compound; symmetry; case; experimental value; method; volume [Å³ per atom]
monoclinic ordered FrI₀.₅Br₂.₅; Cm; -; -; r2SCAN+rVV10; 41.4
orthorhombic Pd₂Mg; Immm; -; -; r2SCAN meta-GGA; 15.5
CuO; P42/mmc; -; CuO (C2/c): volume 9.85 Å³/atom (diffraction); r2SCAN meta-GGA; 10.8
monoclinic ZnCu₂SiS₄; Pc; spin-paired calculation; ZnCu2SiS4 (Pmn21): volume 18.26 Å³/atom (296 K, diffraction); r2SCANh; 18.0
tetragonal Ba₄Se₂H₂F₈; I4/mmm; -; -; r2SCAN+rVV10; 19.8
orthorhombic VLi₂Cl₄; Imma; -; -; r2SCAN+U; 20.1
orthorhombic Rh₅Y₇Te₈; Amm2; -; -; r2SCAN+rVV10; 26.2
monoclinic Sn₂SiS₄; P2₁/c; -; -; r2SCAN+rVV10; 24.4
Zr2CoAs; P21/m; -; -; r2SCAN meta-GGA; 17.6
orthorhombic InK₃Br₄; Fmm2; -; -; r2SCAN+rVV10; 34.9
Sr2Be2RuO7; P-421m; -; -; r2SCAN meta-GGA; 12.9
Fe2HfN2; P-3m1; -; -; r2SCAN meta-GGA; 11.3
orthorhombic ReCrScB₆; Pmma; -; -; GGA-PBE; 9.1
NaLaO2; Pnma; -; -; r2SCAN meta-GGA; 15.8
monoclinic MnO₄H₄; Pc; -; -; r2SCAN+rVV10; 7.0
monoclinic RhNaAs; P2₁/c; -; -; GGA-PBEsol; 18.5
BiFeO3; P213; -; BiFeO3 (R3c): volume 12.36 Å³/atom (296 K, diffraction); r2SCAN+U; 13.3
monoclinic Th₂O₉As₂; C2/m; -; -; GGA-PBE; 18.2
orthorhombic PtK₂As₂; Cmcm; -; -; r2SCAN+rVV10; 26.6
orthorhombic UBC; Pnma; -; -; r2SCAN meta-GGA; 12.2
tetragonal MoRb₂O₄; P-42₁c; -; MoRb2O4 (C2/m): volume 20.24 Å³/atom (diffraction); r2SCAN meta-GGA; 26.4
monoclinic Hg₃Te₂Se; C2; -; -; r2SCAN+rVV10; 29.4
rhombohedral BiRbS₂; R-3m; -; -; r2SCAN+rVV10; 28.4
CsNO3; R-3m; no spin; CsNO3 (P31): volume 17.70 Å³/atom (diffraction); r2SCAN+rVV10; 18.4